Within r²SCAN, Rb₆AgF₈ (rubidium silver fluoride) (space group P-1) is found to have a net moment of 0.07 μB per atom.

NpCl4F (space group I4/m) was studied in r2SCAN+rVV10, where its net moment equals 0.00 μB per atom.

Within r²SCAN, CsKIrF₆ (cesium potassium iridium fluoride) (space group P312) is found to have a net moment of 0.11 μB per atom.

LiAgMoCl₆ (lithium silver molybdenum chloride) (space group P-31c) was studied in r2SCAN+U, where its net moment equals 0.22 μB per atom.

Ba6MgCu2 (space group Immm) was studied in r²SCAN, where its net moment equals 0.03 μB per atom.

Rb₂CdU₃S₈ (rubidium cadmium uranium sulfide) (space group R3m) was studied in r2SCAN+rVV10, where its net moment equals 0.43 μB per atom.

Rb₂KNpF₈ (rubidium potassium neptunium fluoride) (space group I-4m2) was studied in r²SCAN, where its net moment equals 0.17 μB per atom.

Tl₂Ba₄Cu₂HgO₁₀ (space group I4/mmm) was studied in r²SCAN, where its net moment equals 0.00 μB per atom.

Fr3P2 (space group C2/c) was studied in r2SCAN+rVV10, where its net moment equals 0.20 μB per atom.

Within r²SCAN, Na₂In₂RhO₆ (sodium indium rhodium oxide) (space group C2/m) is found to have a net moment of 0.09 μB per atom.

Within r2SCAN+rVV10, RbAgPuCl5 (space group C2/c) is found to have a net moment of 0.62 μB per atom.

La₄CuTe₃ (lanthanum copper telluride) (space group P2/c) was studied in r2SCAN+rVV10, where its net moment equals 0.07 μB per atom.

Within r2SCAN+U, Mg₂MnO₂(BO₃) (space group Pbam) is found to have a net moment of 0.00 μB per atom.

Within r²SCAN, ThFePN (space group P4/nmm) is found to have a net moment of 0.00 μB per atom.

Within r²SCAN, Fr₃NpF₆ (francium neptunium fluoride) (space group C2/m) is found to have a net moment of 0.40 μB per atom.

Within r²SCAN, Na₃Ca₂RuO₆ (sodium calcium ruthenium oxide) (space group C2/m) is found to have a net moment of 0.00 μB per atom.

Within r²SCAN, VCoGe (vanadium cobalt germanide) (space group Pnma) is found to have a net moment of 0.00 μB per atom.

Ca₂NiIr intermetallic (space group R3m) was studied in r2SCAN+rVV10, where its net moment equals 0.00 μB per atom.

Yb₄As₃ (ytterbium arsenide) (space group I-43d) was studied in r2SCAN+rVV10, where its net moment equals 0.14 μB per atom.

Within r²SCAN, Ra₂GdAg₅S₆ (radium gadolinium silver sulfide) (space group C2/m) is found to have a net moment of 0.00 μB per atom.

Within r2SCAN+U, Ba2AcPuO6 (space group P21/c) is found to have a net moment of 0.00 μB per atom.

EuCo₂Al₉ intermetallic (space group P6/mmm) was studied in r²SCAN, where its net moment equals 0.58 μB per atom.

Within r²SCAN, NbFeIr intermetallic (space group Imma) is found to have a net moment of 0.76 μB per atom.

Experiment gives CuCr2Se4 (Fd-3m) a saturation moment per atom of 0.7243 μB (single crystal, saturation magnetization). spinel CuCr₂Se₄ was studied in r²SCAN, where its net moment equals 0.75 μB per atom.